Calculated properties

* Gd2CoMnO6 (P21/c): PBE atomic volume 11.3 A^3/atom
* orthorhombic W₂NiB₃ (Cmcm): r²SCAN atomic volume 9.6 A^3/atom
* α-potassium tetrabromozincate (P2₁/m): PBE atomic volume 35.9 A^3/atom; vs expt.: volume 33.26 Å³/atom (291 K, diffraction)
* monoclinic Tl₂BiInO₄ (C2/c): r²SCAN+rVV10 atomic volume 18.6 A^3/atom
* Heusler YPd₂Pb: PBE atomic volume 20.6 A^3/atom; vs expt.: volume 19.46 Å³/atom (diffraction)
* rhombohedral RaCeF₆ (R3̄m): r²SCAN atomic volume 17.5 A^3/atom
* orthorhombic calcium sulfate (Fmm2): r²SCAN atomic volume 12.6 A^3/atom; vs expt.: CaSO4 (Cmcm): volume 12.73 Å³/atom (diffraction)
* orthorhombic Cs₂Be₃S₄ (Ibam): PBE atomic volume 22.0 A^3/atom